Formula  Space group  System  experimental value  Method  Volume per atom [Å³ per atom]
BaAg2SnSe4  P2  -  BaAg2SnSe4 (I222): volume 27.81 Å³/atom (298 K, diffraction)  PBEsol  26
monoclinic WO3  P21/c  -  volume 13.22 Å³/atom (diffraction)  MACE-MPA-0 (machine-learned potential)  14
BaPt2P  I41/amd  biaxial ε_∥ = +1.5%, (110) plane  -  LDA  25
InTe  Fm-3m  -1.2% uniaxial strain along [111]  unstrained InTe (Fm-3m): volume 29.22 Å³/atom (diffraction)  AM05  30
CsAg2OCl  P4/mmm  -  -  LDA  21
SnTeSe4  C2/m  -  -  r2SCAN+D3(BJ)  27
2H delafossite CuAlO2  -  biaxial ε_∥ = +1.5%, (10-10) plane  unstrained CuAlO2 (P63/mmc): volume 9.99 Å³/atom (diffraction)  HSE06  10
Ba2ZnS3  Pnma  biaxial ε_∥ = +1.6%, (001) plane  unstrained Ba2ZnS3 (Pnma): volume 26.74 Å³/atom (diffraction)  r2SCAN  27
Ba2HfS4  Pbam  -  -  PBEsol  26
Zr4Si4Te2SeS  Ama2  -  -  PBEsol  19
Y8Pd  P-62m  biaxial ε_∥ = -2.4%, (0001) plane  -  MEAM (force field)  30
W2Mn3Au  P63/mmc  -  -  MACE-MPA-0 (machine-learned potential)  14